First-principles data

Calculations on ordered Ta0.5Nb0.5N in P-6, No. 174 with PET-OMat-S (machine-learned potential) (remark: without LO-TO splitting) yield an ω_max(Γ) of 670 1/cm.
With rev-vdW-DF2, we obtain for cubic Na3SbS4 (+1% uniaxial strain along [111]) (remark: doubtful: the differences between the cells may be largely numerical noise or rounding) a strain energy Es of -0.574 meV/atom and a longitudinal stress in uniaxial tension (+) or compression (−) of -0.142 GPa.
Calculations on a 2D form of Hf2Pt2Se3S5 (+1.5% biaxial strain in its plane) with DFT-PBEsol yield an EA of 4.7 eV.
Calculations on HfTi2VO8 in Cm, No. 8 (+1.5% biaxial strain in the (001) plane) with DFT-PBE yield an a-axis lattice constant of 12.62 Å, a b of 3.896 Å, a c-axis length of 6.604 Å, a D_calc of 4.848 g/cc, an average nearest-neighbor distance of 1.889 Å and a minimum first-shell distance around Hf of 2.000 Å.
Calculations on ordered AlP0.5As0.5 in R3m, No. 160 (at 1.5 GPa) with GW (G0W0 from PBE) yield a calculated direct gap Eg,dir of 2.947 eV.
Calculations on Cd2SSe in P-4m2 with DFT-HSE06 yield a calculated direct gap Eg,dir of 1.808 eV.
With PBE+rVV10L, we obtain for Rh in Fm-3m an atomic volume of 14 A^3/atom. Measurements on Rh (Fm-3m) find a volume of 13.75 Å³/atom (diffraction).
Calculations on cubic perovskite SrFeO3 in Pm-3m with DFT (LDA) yield a DOS within ~0.2 eV of EF of 0.240 states/eV per atom, a spin polarization P close to the Fermi level of -32.46 % and a highest spin magnetic moment among all atomic sites of 2.629 μ_B. When SrFeO3 (Pm-3m) is measured, the ordered moment is 2.7 μB (cubic perovskite, for Fe, spiral order, near-stoichiometric oxygen).
Calculations on W2GeSiO8 in Cmm2 with DFT-PBE yield a formation energy from the elements of -1.8 eV per atom.
Calculations on SiSn in Pm-3m with LDA (VWN) (remark: doubtful: it includes the strain energy of another functional's geometry) yield an energy relative to the R-3m phase of 180.4 meV/atom.
Calculations on IrCoNiSi6 in I4mm, No. 107 with MACE-MPA-0 (machine-learned potential) (remark: without LO-TO splitting) yield an ω_max(Γ) of 359 1/cm.
With BLYP+D3, we obtain for In8Se5S3 in P3m1 an electron effective mass of 0.09 m_e.